{"formula": "rock-salt BaS", "sg": "Fm-3m", "xc": "r2SCAN meta-GGA", "volume [Å³ per atom]": 33.6, "experimental value": "volume 32.58 Å³/atom (diffraction)"}
{"formula": "MnZnS2", "sg": "Cm", "case": "+1.5% biaxial strain in the (001) plane, other dimensions held", "xc": "DFT (PBE)", "net magnetic moment [μB per atom]": 0.00}
{"formula": "27R-SiC", "case": "uniaxial strain ε = -1.6% along [112̄0]", "xc": "Vashishta (force field)", "energy relative to the unstrained cell [meV/atom]": 2.805, "uniaxial stress, positive in tension [GPa]": -5.474}
{"formula": "Ga₅InTe₆", "case": "sheet, both in-plane lattice constants changed by +2.4%", "xc": "PBE0@PBE", "ionization potential [eV]": 5.89}
{"formula": "B4 MgS", "xc": "PBE0", "theoretical smallest direct gap [eV]": 5.154}
{"formula": "Lu2MnS4", "sg": "Fd-3m", "case": "+1% uniaxial strain along [110]", "xc": "DFT (PBEsol)", "volume [Å³ per atom]": 22.2, "experimental value": "unstrained Lu2MnS4 (Fd-3m): volume 23.26 Å³/atom (diffraction)"}
{"formula": "Cu₅IrWTi₃", "sg": "Amm2, orthorhombic", "case": "under 6 GPa", "xc": "DFT (PBEsol)", "volume [Å³ per atom]": 13.0}
{"formula": "SnPI", "sg": "Cm, monoclinic", "case": "shear strain of +2.25% between the [010] and [001] directions", "xc": "HSE06@PBE", "theoretical smallest direct gap [eV]": 1.078}
{"formula": "stannite-type GaZn₂CuS₄", "case": "uniaxial strain ε = -1% along [001]", "xc": "r2SCAN meta-GGA", "mean electron effective mass [electron masses]": 0.19}
{"formula": "SnWO5", "sg": "I4mm", "case": "at 6 GPa", "xc": "DFT (PBE)", "volume [Å³ per atom]": 17.9}
{"formula": "Cs2Ag2TiSe4", "sg": "P42/mcm", "xc": "DFT (PBEsol)", "formation energy [eV per atom]": -0.95}
{"formula": "GaIn₂K", "sg": "F4̄3m, cubic", "xc": "DFT (PBEsol)", "bulk modulus [GPa]": 31}